## Nb3Bi (space group Pm-3n)
DFT (PBE) results
volume: 19.4 Å^3/atom

## zinc-blende GaP (space group F-43m)
DFT (PBE) results
E_form: -0.43 eV atom⁻¹
expt.: formation enthalpy -24.8 kcal/mol, or -0.538 eV/atom (sphalerite, 298 K, from cell with red phosphorus, emf)

## Ca3P3N7 (space group P2/c), gap: G0W0, wavelength: 589, thickness: 500
an independent-particle absorption spectrum (r2SCAN, shifted to G0W0's gap) results
calculated blueshift of the optical absorption onset from the electronic band gap: 0.13 eV
index of refraction n for 589 nm light: 2.02
double refraction for 589 nm light: 0.051

## ScBC (space group P6₃/mmc)
DFT (PBE) results
net magnetization: 0.00 Bohr magnetons per atom

## LiCuO₂ (space group P3m1)
r2SCAN meta-GGA results
E_form: -1.21 eV atom⁻¹

## Na₃CuFe₂O₆ (space group C2)
r2SCAN meta-GGA results
calculated smallest valence-to-conduction band separation at the same k-point: 0.92 eV

## Pd₂Sn (space group Pnma)
r2SCAN meta-GGA results
mass density: 10.91 g/cm³
atomization energy per atom: 4.35 eV atom⁻¹
density of states at the Fermi level: 0.36 per eV per atom
expt.: density 11.08 g/cm³ (paolovite, calculated from cell, X-ray)

## GeAs₂Te₄ (space group C2/m)
vdW-DF3-opt2 results
net magnetization: 0.00 Bohr magnetons per atom

## RbCa2BrCl4 (space group I4/mcm)
r2SCAN meta-GGA results
high-frequency dielectric constant ε_∞ (r2SCAN): 2.92

## ScRhAs (space group Pnma)
r2SCAN meta-GGA results
volume: 16.4 Å^3/atom

## CaMn₂O₄ (space group P2₁/m)
r2SCAN+U+rVV10 results
J_s: 0.00 T
E(lowest non-FM order) − E(FM): -50.8 meV per magnetic atom

## RbBaAs (space group P6₃/mmc)
r2SCAN meta-GGA results
net magnetization: 0.00 Bohr magnetons per atom

## GeTa₄O₁₂ (space group I4̄)
r2SCAN meta-GGA results
volume: 13.0 Å^3/atom

## L21 Co₂MnGe
r2SCAN meta-GGA results
maximum atomic magnetic moment μ_max: 3.17 μB
J_s: 1.27 T
magnitude of the spin polarization at the Fermi level: 80 %
E(lowest non-FM order) − E(FM): 150.2 meV per magnetic atom
expt.: ordered moment 3.61 μB (for Mn, spin moment, neutron scattering), saturation magnetisation 1.259 T (L21)

## Hg₂Mo₂O₇ (space group P1̄)
r2SCANh results
net magnetization: 0.00 Bohr magnetons per atom

## ordered GeSe₀.₅S₁.₅ (space group C2)
r2SCANh results
calculated electronic band gap: 3.26 eV

## KAgZnS₂ (space group Cmme)
r2SCAN+rVV10 results
calculated electronic band gap: 2.13 eV

## Ca₂CrNbO₆ (space group P2₁/c)
r2SCAN+U results
maximum atomic magnetic moment μ_max: 2.39 μB
J_s: 0.00 T
E(lowest non-FM order) − E(FM): -13 meV per magnetic atom

## LuBiCl₆ (space group Pmn2₁)
r2SCAN+rVV10 results
mass density: 5.16 g/cm³
atomization energy per atom: 3.76 eV atom⁻¹

## La3Co2Sn7 (space group Cmmm)
r2SCAN meta-GGA results
net magnetization: 0.12 Bohr magnetons per atom

## Cu₂Fe₅S₈ (space group P4̄2m)
r2SCAN meta-GGA results
mass density: 3.85 g/cm³
atomization energy per atom: 4.17 eV atom⁻¹

## MnCoGe (space group P6₃mc)
r2SCAN meta-GGA results
remark: the magnetic order is undecided
net magnetization: 0.00 Bohr magnetons per atom
expt.: MnCoGe (Pnma): saturation moment per atom 1.387 μB (polycrystal, 5 K, SQUID magnetometry)

## Co₅S₄ (space group P4̄3m)
r2SCAN meta-GGA results
volume: 15.8 Å^3/atom

## CuFeO(PO₄) (space group C2/c)
DFT (PBEsol) results
mass density: 4.37 g/cm³